ZrPbBa2O5 (Imm2) / HSE06 / atomic volume: 18.6 Å^3/atom
selenium(IV) oxide (SeO2) (Pm) / r2SCAN+rVV10 / atomic volume: 16.6 Å^3/atom; vs experiment: SeO2 (P42/mbc): volume 14.65 Å³/atom (173 K, diffraction)
ordered LiMg0.5Hg0.5Sb (P-4m2) / r2SCAN+rVV10 / atomic volume: 24.3 Å^3/atom
MnCl3 (C2/m) / r2SCAN+U+rVV10 / atomic volume: 23.3 Å^3/atom
Mn2LiSe2S (Cc) / r2SCAN / atomic volume: 23.1 Å^3/atom
Be3P4O13 (P1) / r2SCAN / atomic volume: 12.2 Å^3/atom
NbLiN2 (P21/m) / r2SCAN+rVV10 / atomic volume: 10.4 Å^3/atom
CuP2 (P21/c) / HSE06 / atomic volume: 16.2 Å^3/atom; vs experiment: volume 16.14 Å³/atom (diffraction)
Bi2PbSe4 (R-3m) / rev-vdW-DF2 / atomic volume: 29.1 Å^3/atom
Ba2LaBiO6 (C2/m) / r2SCAN+rVV10 / atomic volume: 16.9 Å^3/atom
Ti7Hf6B16 (Immm) / r2SCAN / atomic volume: 10.9 Å^3/atom
Cr3Ga2O8 (C2/m) / r2SCAN+U / atomic volume: 10.9 Å^3/atom
lead(II) selenide (PbSe) (R3m) / r2SCAN+rVV10 / atomic volume: 32.4 Å^3/atom; vs experiment: PbSe (Fm-3m): volume 28.67 Å³/atom (298 K, diffraction)
CoPb2BaO5 (I4/mcm) / r2SCAN / atomic volume: 15.7 Å^3/atom
W3P (Pm-3n), NM calculation / r2SCAN / atomic volume: 14.7 Å^3/atom
Ni9Fe3Cr2P7 (P-6) / r2SCAN / atomic volume: 11.3 Å^3/atom